## tetragonal Mg2ZrSnO6 [P4/mmm]
PBE results
V/N: 13.4 Å3/atom

## rhombohedral Na2TaNbO6 [R3], +2% biaxial strain in the (0001) plane
r2SCAN results
V/N: 12.2 Å3/atom

## InPGe [P63/mmc]
PBEsol results
V/N: 21.0 Å3/atom

## α-LiH2N [I-4], -1.5% biaxial strain in the (110) plane
PET-MAD-S 1.6 (machine-learned potential) results
V/N: 7.6 Å3/atom
measured: unstrained LiH2N (I-4): volume = 8.15 Å³/atom (diffraction)

## Ba2TiMoO6 [P4/mmm]
PBEsol results
V/N: 12.8 Å3/atom

## 15R-SiC [R3m]
MEAM (force field) results
V/N: 10.2 Å3/atom
measured: SiC (P3m1): volume = 10.34 Å³/atom (diffraction)

## orthorhombic TiVO4 [Cmmm]
PBE results
V/N: 10.4 Å3/atom

## cubic InN [F-43m]
GFN1-xTB (tight binding) results
V/N: 17.4 Å3/atom
measured: InN (P63mc): volume = 15.39 Å³/atom (diffraction)

## ScB3N4 [Pmm2]
PBE+D3(BJ) results
V/N: 10.0 Å3/atom

## monoclinic Si5C3 [Pm], at 3 GPa
PBEsol results
V/N: 11.3 Å3/atom

## monoclinic Pt3Pd4NiSi8 [Pm]
PET-OMAD-S (machine-learned potential) results
V/N: 14.3 Å3/atom

## tetragonal In3GaN2As2 [P-4m2], -2% biaxial strain in the (100) plane
MACE-MPA-0 (machine-learned potential) results
V/N: 20.2 Å3/atom

## alpha-Sn [Fd-3m], +3% uniaxial strain along [111]
PET-MAD-S 1.6 (machine-learned potential) results
V/N: 36.2 Å3/atom
measured: unstrained Sn (Fd-3m): volume = 34.19 Å³/atom (diffraction)

## tetragonal LiPb [P4/mmm]
r2SCAN results
V/N: 22.3 Å3/atom
measured: LiPb (R-3m): volume = 22.21 Å³/atom (diffraction)

## hexagonal Pt6GeSi2 [P-6], +3% biaxial strain in the (0001) plane
PBEsol results
V/N: 14.8 Å3/atom

## Nb3MoRu5Co3 [Pmm2]
PBE results
V/N: 14.1 Å3/atom